| Formula | Space group | Case | Theory | Remark | Result | measured |
|---|---|---|---|---|---|---|
| Rb₂Sb₂SSe₃ | P1 | Bi incorporated on the Se sublattice (BiSe) (site 2 of 3), sublattice concentration 1/12 | DFT-LDA | doubtful: it includes the strain energy of another functional's geometry | substitution energy 2.14 eV | - |
| TaNbNi₂Pt₂ | Pmm2 | - | DFT (PBEsol) | - | density 15.21 g/cm³; mean distance to the nearest neighbour 2.647 Å; lattice constant a 3.744 Å; lattice constant b 8.211 Å; lattice constant c 5.548 Å; mean distance from Nb to its 12 nearest neighbours 2.723 Å | - |
| ZrAg₅(110) | C2/m | t_film = 11.0 Å | HISS | doubtful: it includes the strain energy of another functional's geometry | surface energy 1.28 J/m2 | - |
| Cd₂Cu₃Ga | P6₃/mmc | - | optB86b-vdW | doubtful: it includes the strain energy of another functional's geometry | formation energy -0.07 eV/atom | - |
| HBiSe2O6 | Cc | - | HSE06+D3 | - | lattice constant a 5.433 Å; lattice constant b 7.772 Å; lattice constant c 14.43 Å; density 5.057 g/cm³; mean distance to the nearest neighbour 1.592 Å; β of the conventional cell 90.64 ° | a = 5.541, b = 6.675, c = 15.476 Å (single crystal, 173 K, single-crystal X-ray diffraction, on the paper's own axes) |
| B2 PdAl | Pm-3m | Pt incorporated on the Al sublattice (PtAl), sublattice concentration 1/16 | r2SCAN meta-GGA | doubtful | substitution energy 0.58 eV | - |
| Co3Ni2Si5 | P4/mmm | (110) surface, 3.9 Å film | DFT (PBEsol) | doubtful | density of states within about 0.2 eV of the Fermi level 0.526 states/eV per atom | - |
| TiWO3 | C2/m | - | r2SCAN meta-GGA | - | volume 10.6 Å³/atom | - |
| YSc₂Cu | Cmcm | - | HSE06 hybrid DFT | - | density of states within about 0.4 eV of the Fermi level 0.692 states/eV per atom | - |
| WMo₂Cr | F-43m | Cu incorporated on the Cr sublattice (CuCr), sublattice concentration 1/8 | HSE06 hybrid DFT | - | calculated gap between filled and empty levels 0.000 eV | - |
| CaMgCu(110) | P2₁/c | t_film = 8.3 Å | PET-MAD-S 1.6 (machine-learned potential) | - | surface energy 0.91 J/m2 | - |
| Cd₄SnGe₃As₈ | C2 | - | Hartree-Fock | doubtful: it includes the strain energy of another functional's geometry | energy of mixing from CdSnAs2 and CdGeAs2 in the I-42d structure 6.043 meV/atom | - |